Q: What does r2SCAN+D4 give for SiH4 (I-43m, #217)?
A: The theoretical band gap Eg is 7.38 eV.

Q: What does PBE+MBD give for H2SiO (P-1) (scheme: MBD, parts: molecules)?
A: The atomic volume (PBE+MBD) is 12.30 Å3/atom and the PBE+MBD lattice energy is 79.9 kJ/mol.

Task: estimate the r2SCAN+U result for Ca5Fe3O8 (F222, #22).
Answer: ΔEf -2.57 eV atom⁻¹

Q: What does DFT (r2SCAN) give for LiAlS2 (Pmc21)?
A: The calculated density is 2.06 g/cm3, the ΔE vs. competing phases is 12 meV/atom and the atomisation energy per atom is 4.23 eV atom⁻¹.

Q: What does r2SCAN+rVV10 give for TlInSi2Se6 (I4/mcm, #140)?
A: The ΔEf is -0.54 eV atom⁻¹.

Task: estimate the hybrid DFT (HSE06) result for CsRbO (R3m, #160).
Answer: theoretical band gap Eg 1.50 eV

Q: What does DFT (r2SCAN) give for CaAu2F8 (I4/m, #87)?
A: The volume is 15.5 Å3/atom.

Task: estimate the r2SCAN+D4 result for (PH4)(HF2) (P-421m, #113) (element: H).
Answer: Vzz(H) 1.66 10²¹ V/m², H quadrupolar asymmetry parameter ηQ 0.01, ²H quadrupolar coupling constant CQ 0.114 MHz and highest zero-field quadrupole transition frequency of hydrogen-2 0.086 MHz

Task: estimate the DFT (r2SCAN) result for LuScFeNi6 (R-3m, #166).
Answer: ΔEf -0.34 eV atom⁻¹

Task: estimate the DFT-PBE result for Li2MnOTe (P4/mmm, #123).
Answer: highest magnetic moment on any atom 3.60 Bohr magnetons, saturation magnetization 0.00 T and energy of the lowest non-ferromagnetic order relative to the ferromagnetic state -176 meV per magnetic atom

Q: What does r2SCAN+U give for rhombohedral LaCrO3?
A: The noncollinear stabilization energy relative to the most stable collinear configuration is 0.0 meV per magnetic atom, the stabilisation energy of non-collinear magnetic order at fixed crystal structure is 0.0 meV per magnetic atom, the E(lowest coplanar or collinear) − E(noncoplanar) is 0.0 meV per magnetic atom, the stabilisation energy of the lowest-energy order found (collinear or non-collinear) with respect to the candidate's own magnetic order is 0.0 meV per magnetic atom, the net magnetisation per magnetic atom with non-collinear spins allowed is 0.00 Bohr magnetons and the magnetisation with non-collinear order allowed is 0.00 T.

Q: What does DFT (r2SCAN) give for YBeO2F (C2221)?
A: The total magnetic moment per atom is 0.00 μB/atom.

Q: What does DFT (r2SCAN) give for K2Ti4O9 (C2/m)?
A: The total magnetic moment per atom is 0.00 μB/atom.

Task: estimate the DFT (r2SCAN) result for TbCo12B6 (R-3m, #166).
Answer: calculated density 8.34 g/cm3, ΔE vs. competing phases 20 meV/atom and Fermi-level density of states 0.58 per eV per atom

Q: What does r2SCAN+rVV10 give for TlCo3TeO8 (R-3m)?
A: The shear modulus G is 36 GPa and the elastic modulus (E) is 91 GPa.

Task: estimate the DFT-PBE result for TiVSb (P63/mmc).
Answer: calculated density 7.09 g/cm3, ΔE vs. competing phases 264 meV/atom, atomisation energy per atom 4.56 eV atom⁻¹ and Fermi-level density of states 0.94 per eV per atom

Task: estimate the DFT (r2SCAN) result for Ca5Al2As2S5 (P3m1, #156).
Answer: volume 23.2 Å3/atom

Q: What does DFT (r2SCAN) give for BaZn2Sb2 (Pnma, #62) (nonmagnetic calculation)?
A: The volume is 27.9 Å3/atom.

Q: What does r2SCAN+rVV10 give for ScCr2O3Cl3 (P21/m, #11)?
A: The ΔEf is -2.48 eV atom⁻¹.

Task: estimate the DFT (r2SCAN) result for SrBeF4 (I41/amd).
Answer: total magnetic moment per atom 0.00 μB/atom

Task: estimate the r2SCAN+U result for La2CrO4 (I4/mmm, #139).
Answer: calculated density 6.37 g/cm3 and ΔE vs. competing phases 63 meV/atom

Q: What does DFT (r2SCAN) give for BaCu2Cd(CN)4 (P4/mmm, #123)?
A: The ΔEf is -0.04 eV atom⁻¹.

Task: estimate the DFT (r2SCAN) result for PdPb3 (Cmce, #64).
Answer: calculated density 11.54 g/cm3, ΔE vs. competing phases -1 meV/atom, atomisation energy per atom 3.31 eV atom⁻¹ and Fermi-level density of states 0.43 per eV per atom

Q: What does DFT (r2SCAN) give for HgHfO3 (R-3c)?
A: The ΔEf is -2.37 eV atom⁻¹.

Q: What does DFT-PBE give for Cs2TiF6 (P-3m1, #164)?
A: The theoretical band gap Eg is 4.92 eV.

Q: What does DFT (r2SCAN) give for B2O3 (Cc, #9)?
A: The volume is 22.6 Å3/atom.
In experiments on B2O3 (P3121), the volume is 9.05 Å³/atom (diffraction).

Q: What does r2SCAN+U fit to orders give for MgNiO2 (P4/mmm) (transition: Néel)?
A: The paramagnetic Curie temperature θp by total-energy mapping of magnetic orders is -523 K, the magnon band width W_mag (fit to spin configurations) is 131 meV and the spin-wave velocity (total-energy mapping) is 46.7 km/s.

Q: What does DFT (r2SCAN) give for RbFeS2 (Immm)?
A: The ΔEf is -1.05 eV atom⁻¹.

Task: estimate the r2SCAN+rVV10 result for Tl2TeSe4 (Cmcm, #63).
Answer: total magnetic moment per atom 0.00 μB/atom

Task: estimate the r2SCAN+rVV10 result for BaAg2C4 (P6/mmm, #191).
Answer: ΔEf 0.50 eV atom⁻¹

Task: estimate the DFT (r2SCAN) result for KAlH4 (I41/a, #88).
Answer: theoretical band gap Eg 5.15 eV

Q: What does r2SCANh give for Ba3CdON2 (P4/mmm, #123)?
A: The theoretical direct band gap is 1.13 eV, the calculated density is 5.84 g/cm3 and the ΔE vs. competing phases is 114 meV/atom.